[DFT (PBE)] V3Re2B [#213]: volume = 13.0 Å³ per atom
[AM05] nickeline (nickel arsenide): volume = 13.7 Å³ per atom; vs observed: volume = 14.07 Å³/atom (diffraction)
[DFT (PBE)] tin dioxide (SnO2) [#61]: volume = 13.2 Å³ per atom; vs observed: SnO2 (P42/mnm): volume = 11.92 Å³/atom (diffraction)
[PET-OMat-S (machine-learned potential)] CdMgTe2 [P3m1], at 1.5 GPa: volume = 34.1 Å³ per atom
[BLYP] KAlTe2 [P3m1]: volume = 43.1 Å³ per atom
[DFT (PBEsol)] ordered Ge0.625Si0.375 [#156], at 0.5 GPa: volume = 21.4 Å³ per atom
[SevenNet-0 (machine-learned potential)] LaInPb [I41md]: volume = 32.1 Å³ per atom
[DFT (PBEsol)] TiZr2WSi4 [Pmm2]: volume = 16.2 Å³ per atom